Compound	Space group	System	Theory	Mean atomic volume [A^3/atom]	observed
ordered TaAs0.5P0.5	Imm2	(3+3) SL	PET-OMat-S (machine-learned potential)	16.8	-
Au3GaLa4	Pmm2	-	r2SCAN	27.9	-
CrN	Pnma	-	PET-OMat-S (machine-learned potential)	8.2	CrN (Fm-3m): volume = 8.92 Å³/atom (diffraction)
AlCuNiZr	P-3m1	-	HSE06	14.9	-
C2Sr	C2/m	-	r2SCAN	19.4	C2Sr (I4/mmm): volume = 19.09 Å³/atom (diffraction)
CaCoGeRuSi	P4mm	(1+1) SL	r2SCAN	16.4	-
F4MnO2Ta	P4/mmm	(1+1) SL	LDA	14.0	-
FeMnMo2V4	Pmm2	-	SevenNet-0 (machine-learned potential)	13.2	-
CuGaHg2S4	I-42m	-	GAM	23.8	-
CoNi	P4/mmm	(3+3) SL	LDA	10.0	-
PdPtSi	P4/nmm	1 + 1 superlattice	WC	15.4	-
AgBi2Cu2In	P-4m2	-	PET-OMat-S (machine-learned potential)	22.9	-
Sr3Zn	P4/mmm	-	SevenNet-l3i5 (machine-learned potential)	43.4	-
PbSnZr6	P-6m2	(1+1) SL	PBEsol	21.8	-
NbSe2	R-3m	-	HSE06+D3(BJ)	20.2	NbSe2 (P-6m2): volume = 22.24 Å³/atom (diffraction)
SrFeO2	Cmcm	-	MACE-MPA-0 (machine-learned potential)	15.6	SrFeO2 (P4/mmm): volume = 13.84 Å³/atom (diffraction)